Compound, Symmetry, System, observed, Theory, Remark, Result
SnZnRh4Sc2, R-3m, "(10-10) surface, slab thickness = 5.1 Å", -, optPBE-vdW, doubtful: it includes the strain energy of another functional's geometry, E_surf 1.79 J m⁻²
In2BaTe4, P4/nbm, "(101) surface, slab thickness = 10.9 Å", -, r²SCAN+D4, -, E_surf 0.49 J m⁻²
SnTi3C, Pm-3m, -, -, DFT (PBEsol), -, Hill-averaged Poisson ratio 0.378; longitudinal wave speed cL in a polycrystal 5.968 km s⁻¹; polycrystalline transverse sound velocity 2.643 km s⁻¹; Debye temperature from elastic wave velocities 361.9 K
Mg2Sc2Au3Zn, P-4m2, "Pb substituting for Mg, 1 in 8", -, r2SCAN meta-GGA, -, ΔE_sub 0.85 eV
AlLa2Si, P21/m, "(010) surface, slab thickness = 12.2 Å", -, HISS, -, computed VBM–CBM gap 0.00 eV
Au13Cu3, Amm2, "neutral Au vacancy (site 5 of 7), 32-atom cell", -, HSE06 hybrid DFT, -, density of states within about 0.4 eV of the Fermi energy 0.217 states/eV per atom
C16N8H48Br3Cl, P1, -, -, DFT-LDA, doubtful: it includes the strain energy of another functional's geometry, formation energy from the elements -0.47 eV atom⁻¹
Ca3SbBr3, Pm-3m, "tin incorporated on the antimony sublattice (SnSb), 1 out of 4", -, TPSS, doubtful: it includes the strain energy of another functional's geometry, ΔE_sub 2.24 eV
HgCaBr2, R-3m, "(11-20) surface, slab thickness = 6.2 Å", -, rev-vdW-DF2, -, EA 2.72 eV
Al2WTi3, P4/mmm, "chromium incorporated on the tungsten sublattice (CrW), 1 out of 4", -, MS1, -, density of states within about 0.4 eV of the Fermi energy 0.644 states/eV per atom
HfZrS4, C2/m, "sheet, 2 layers", -, optPBE-vdW, -, ionization energy 6.60 eV
PbSn2NbTi2Zr3, Amm2, -, -, r2SCAN meta-GGA, -, "density of states within about 0.4 eV of the Fermi energy 0.639 states/eV per atom; E_mix (ref. Zr3Ti3Sn2Pb and Zr3Nb3Sn2Pb, both P-62m) -20.98 meV per atom"
Ga2Mg, P63/mmc, "(0001) surface, slab thickness = 10.2 Å", -, DFT (PBEsol), -, density of states within about 0.2 eV of the Fermi energy 0.389 states/eV per atom
indium fluoride, R-3c, biaxially strained by -1.5% in the (0001) plane, "unstrained InF3 (R-3c): a = 5.41, c = 14.377 Å (diffraction)", DFT (PBEsol), -, cell parameter a 5.265 Å; c 14.68 Å
CuPdIrTi, F-43m, -, -, DFT (PBEsol), -, density of states within about 0.2 eV of the Fermi energy 0.324 states/eV per atom; mean Fermi speed 3.917 10⁵ m/s; elastic constant C11 219.2 GPa; elastic constant C12 222.4 GPa; elastic constant C44 120.9 GPa
Zr3GeO8, I-42m, "iridium incorporated on the germanium sublattice (IrGe), 1 out of 4", -, HSE06 hybrid DFT, -, ΔE_sub 5.28 eV